Calculated properties

DFT-PBEsol predicts that NaGdSSe (R3m, #160) ((0001) plane strained biaxially by +3%, remaining dimensions unchanged) has a net magnetic moment μ of 1.75 μB/atom.
AM05 gives SrHfS3 (P4mm) (remark: doubtful) a harmonic mean of the directional hole effective masses of 0.775 m₀.
SCAN gives NaCoF4 (Cmmm, #65) (-1.5% isotropic strain within the (001) plane) a maximum local spin moment of 3.222 Bohr magnetons.
SevenNet-l3i5 (machine-learned potential) gives ZrMoN2 (P-6m2, #187) (+3% isotropic strain within the (0001) plane) a strain energy per atom of 26.60 meV per atom and an average in-plane stress (σxx + σyy)/2 (tensile > 0) of 11.38 GPa.
DFT-PBE gives MnZrO3 (R-3) (+1.6% uniaxial strain along [1-100], other dimensions held) a maximum local spin moment of 4.425 Bohr magnetons.
PBE+D3(BJ) gives PtBi2 (I4/mmm) (+1% biaxial strain in the (001) plane) a unit-cell parameter a of 3.428 Å, a c-axis lattice parameter of 12.47 Å, a ρ of 13.89 g/cm³, a mean distance to the closest neighbouring atom of 2.976 Å, a shortest Bi nearest-neighbour distance of 2.976 Å and a maximum first-shell bond length around bismuth of 2.976 Å. When unstrained PtBi2 (pyrite, Pa-3) is measured, the density is 13.526 g/cm³ (298 K).
DFT (LDA) predicts that CaCr4S8 (R-3m, #166) (ISPIN = 1) has an atomic volume of 17.6 Å3/atom.
DFT-PBEsol gives stishovite (silicon(IV) oxide) (P4_2/mnm, #136) (remark: without LO-TO splitting) a highest optical phonon frequency at Γ of 926 1/cm. Experimentally, SiO2 (P42/mnm) has a highest zone-centre phonon of 966.2 cm⁻¹ (Raman).
PET-OMat-S (machine-learned potential) predicts that Rb4WS4 (P-43m, #215) has a minimum optical phonon frequency ω_min at the Γ point (imaginary modes negative) of 33.40 1/cm.
rigid-ion Morse (force field) predicts that rhombohedral barium metatitanate (-1.5% uniaxial deformation along [0001]) (remark: doubtful) has an atomic volume of 12.7 Å3/atom. Measurements on unstrained BaTiO3 (R3m) find a volume of 12.83 Å³/atom (diffraction).
SevenNet-l3i5 (machine-learned potential) gives MgZnSe2 (R3m, #160) an atomic volume of 25.4 Å3/atom.
DFT (LDA) predicts that TiTaCo6 (P4/mmm, #123) has a calculated bandgap energy of 0.00 eV.
DFT-r2SCAN gives CsMoIn2F6 (Fm-3m) a net magnetic moment μ of 0.30 μB/atom.
PBE+U predicts that Li6Fe5NiO12 (C2/m) has a unit-cell parameter a of 5.108 Å, a b of 8.848 Å, a c-axis lattice parameter of 10.15 Å and a conventional unit-cell parameter β of 99.50 °.
RPBE predicts that Ta2Nb2C2TeS (Pmm2) (+2% uniaxial strain along [010]) has a density of states within about 0.2 eV of the Fermi energy of 0.404 states/eV per atom and a uniaxial normal stress (compression negative) of 5.487 GPa.
DFT-PBEsol gives PtPdNi2Si2Ge2 (Pm, #6) a calculated bandgap energy of 0.00 eV.
DFT-PBE predicts that ScV2N2Cl (P-6m2, #187) has a ρ of 4.648 g/cm³, a mean distance to the closest neighbouring atom of 2.088 Å, a unit-cell parameter a of 3.074 Å, a c-axis lattice parameter of 9.183 Å and an average distance from the Cl site to its 2 nearest neighbors of 2.238 Å.
AM05 gives MgZnO2 (P4/mmm, #123) an atomic volume of 9.6 Å3/atom.
MACE-MPA-0 (machine-learned potential) gives AuIn4 (Ccce, #68) a minimum optical phonon frequency ω_min at the Γ point (imaginary modes negative) of 32.29 1/cm.
DFT-PBE predicts that ScAlN2 (P3m1, #156) (remark: without LO-TO splitting) has a highest optical phonon frequency at Γ of 654 1/cm.
DFT-PBEsol gives Ag2SeP (R-3m, #166) (at 5 GPa) a (V − V0)/V0 of -4.388 %.
SCAN gives La2PdZn (P4/mmm, #123) a density of states within about 0.2 eV of the Fermi energy of 0.790 states/eV per atom and a mean magnitude of the group velocity on the Fermi surface of 4.426 10⁵ m/s.
SevenNet-l3i5 (machine-learned potential) gives BaTiGe (P4/nmm) (-1.6% biaxial strain in the (001) plane) a strain energy per atom of 2.571 meV per atom and an average in-plane stress (σxx + σyy)/2 (tensile > 0) of -0.854 GPa.
SevenNet-0+D3(BJ) (machine-learned potential) gives ZnCd3S3Se (P1) (P1 order with 42% unlike pairs) an E − E(Cm ordering) of -5.030 meV per atom.
DFT-PBE gives TaNbO5 (I4mm, #107) a unit-cell parameter a of 5.280 Å, a c-axis lattice parameter of 9.638 Å, a ρ of 4.374 g/cm³ and a mean distance to the closest neighbouring atom of 1.916 Å.
DFT-PBE gives a sheet of BiSbTe3 an electron effective mass of 0.10 m₀.
DFT-PBE gives TiSi (Cmmm) (+3% biaxial strain in the (100) plane) a calculated bandgap energy of 0.00 eV. As measured, unstrained TiSi (Pnma) has a band gap of 0 eV (metallic, no gap).
PBEsol+D3(BJ) gives SnGeO4 (Cmmm) a calculated lowest direct bandgap of 0.486 eV.
PET-OMat-S (machine-learned potential) predicts that TiWO5 (Pmn21) (+1.6% biaxial strain in the (001) plane) has an atomic volume of 13.8 Å3/atom.
PET-OMat-S (machine-learned potential) gives ThBi2 (P4/nmm, #129) (at 2 GPa) (remark: without LO-TO splitting) a highest optical phonon frequency at Γ of 115 1/cm.
DFT-PBE gives TiTaAl6 (P4/mmm) (+0.5% biaxial strain in the (001) plane) an out-of-plane strain ε⊥ for the (001) orientation of -0.195 %.
DFT-PBEsol gives Zn2SSe (P3m1) a bulk modulus B0 of 72 GPa.